Computed values

Mg2Mn5STe6 (space group R3m, #160) by PBEsol (remark: not the ground state) => average volume per atom 30 Å3/atom
ferrosoferric oxide (space group Fd-3m, #227), under 5 GPa pressure by PBEsol => average volume per atom 9 Å3/atom [measured: Fe3O4 (Fd-3m) at ambient pressure: volume = 10.56 Å³/atom (diffraction)]
Sc3ZrSb2 (space group P-4m2, #115) by PBEsol => average volume per atom 22 Å3/atom
Ni6SiGa (space group P4/mmm) by r²SCAN+rVV10 => average volume per atom 11 Å3/atom
Ta2Nb3VC3 (space group P3m1, #156) by BEEF-vdW => average volume per atom 14 Å3/atom
Fe2GaV (space group Fm-3m, #225), (001) plane strained biaxially by -2.25% by r2SCAN => average volume per atom 11 Å3/atom
CaSn2Pb2S5 (space group Imm2, #44) by r²SCAN+rVV10 => average volume per atom 25 Å3/atom
ScNi3B2 (space group P6/mmm) by PBEsol => average volume per atom 10 Å3/atom
BaPdIn2 (space group Cmcm, #63) by PET-MAD-S 1.6 (machine-learned potential) => average volume per atom 28 Å3/atom
MgAu2Sn (space group Fm-3m, #225) by HSE06 => average volume per atom 20 Å3/atom
TaCuGa2 (space group P4/mmm, #123) by BLYP => average volume per atom 16 Å3/atom
ordered Mg0.4Hg0.4Zn0.2S (space group R3m, #160), (11-20) plane strained biaxially by -0.75% by HSE06 => average volume per atom 23 Å3/atom